First-principles data

Crystal  Symmetry  System  Functional  Result  experiment
beta-NaFeO2-type MgSiN<sub>2</sub>  -  (100) slab  DFT-r2SCAN  surface formation energy 2.10 J/m^2  -
Zn<sub>2</sub>GaO<sub>2</sub>N  No. 36  -  DFT-HSE06  V/N 11.7 Å^3/atom  -
LiNi<sub>2</sub>F<sub>5</sub>  No. 63  -  DFT-r2SCAN  modulus of rigidity (G) 32 GPa; Young's modulus (Y) 83 GPa  -
Lu<sub>2</sub>CdO<sub>4</sub>  No. 227  -  r²SCAN+U, scaled to measurement  Mn²⁺ emission energy (r2SCAN+U) 2.71 eV  -
Zr<sub>2</sub>Co<sub>2</sub>Ga  No. 71  (001) slab  DFT-r2SCAN  r2SCAN molecular adsorption energy of NH<sub>3</sub> -1.08 eV  -
TiW<sub>2</sub>O<sub>8</sub>  No. 15  -  DFT-HSE06  magnetization M 0.00 μ_B/atom  -
NaTa3N5  Cmcm  -  DFT-PBEsol  V/N 11.6 Å^3/atom  volume 11.69 Å³/atom (diffraction)
chalcopyrite CuAlTe<sub>2</sub>  -  V<sub>Cu</sub> defect  the study of a defect (r²SCAN+rVV10, against HSE06's band edges)  formation energy of the defect with the Fermi level at mid-gap, under growth conditions that favour it -0.58 eV  -
Al<sub>2</sub>BiP  No. 122  Co<sub>Al</sub> defect  r²SCAN+rVV10, against HSE06's band edges  acceptor charge transition level referenced to the VBM 0.30 eV; depth ΔE of the deepest defect level from the closer of E<sub>c</sub> and E<sub>v</sub> 0.30 eV  -
KPO<sub>3</sub>  No. 62  -  DFT-HSE06  V/N 16.7 Å^3/atom  volume 17.11 Å³/atom (diffraction)
BaVN<sub>2</sub>  No. 64  -  DFT-r2SCAN  bulk modulus B<sub>0</sub> 94 GPa  -
Fe3CoAl4  P4/mmm  -  DFT-r2SCAN  max. atomic moment 2.18 μB; μ_0M_s 0.00 T; magnitude of the spin polarisation P at the Fermi energy 0.00 %; energy by which FM order is favored over the best competing order -48 meV per magnetic atom  -
ZnSnBiAs  No. 160  -  r²SCAN+rVV10  magnetization M 0.00 μ_B/atom  -
MgHgO<sub>2</sub>  No. 166  -  an optimally tuned hybrid with spin-orbit coupling  computed bandgap energy 3.61 eV  -
calcio-olivine (Ca<sub>2</sub>SiO<sub>4</sub>)  -  -  DFT-r2SCAN  modulus of rigidity (G) 53 GPa; Young's modulus (Y) 135 GPa  Ca2SiO4 (phase not stated): Young's modulus 140 GPa
Ca<sub>5</sub>InAl<sub>5</sub>  No. 187  (0001) slab  RPBE  RPBE adsorption energy of N -0.71 eV  -
kappa-phase Zr<sub>9</sub>Mo<sub>4</sub>B  -  (10-11) slab  DFT-r2SCAN  vacuum work function 3.76 eV  -
YIr<sub>4</sub>B<sub>4</sub>  No. 137  (001) slab  DFT-r2SCAN  r2SCAN molecular adsorption energy of CH<sub>4</sub> -0.35 eV  -
spinel Sn<sub>3</sub>N<sub>4</sub>  No. 227  -  DFT-HSE06  magnetization M 0.00 μ_B/atom  -
chalcopyrite-type ZnSiP<sub>2</sub>  -  (110) slab  the study of adsorption in HSE06 (starting from r²SCAN+rVV10's structures)  hybrid-DFT (HSE06) adsorption energy for *O 0.33 eV; hybrid-DFT (HSE06) adsorption energy for *S 0.05 eV; E<sub>ads</sub>(O) − E<sub>ads</sub>(S) (HSE06) 0.28 eV  -
NiAs-type MgTe  P63/mmc  Ni on Mg's site  r²SCAN+rVV10, against HSE06's band edges  acceptor charge transition level referenced to the VBM 1.32 eV; depth ΔE of the deepest defect level from the closer of E<sub>c</sub> and E<sub>v</sub> 0.19 eV  -
Hf8Ti15OsO48  P1  -  DFT-HSE06  computed bandgap energy 1.99 eV  -
Ag<sub>24</sub>PdP<sub>7</sub>Te<sub>32</sub>  No. 1  -  r²SCAN+rVV10  ρ<sub>calc</sub> 6.33 g/cm^3; E<sub>compound</sub> − E<sub>competing</sub> phases 103 meV atom⁻¹; atomization energy per atom 2.87 eV atom⁻¹; DOS at E<sub>F</sub> 0.21 per eV per atom  -
Sr<sub>4</sub>BiRuV<sub>6</sub>O<sub>22</sub>  No. 1  -  DFT-r2SCAN  bulk modulus B<sub>0</sub> 81 GPa  -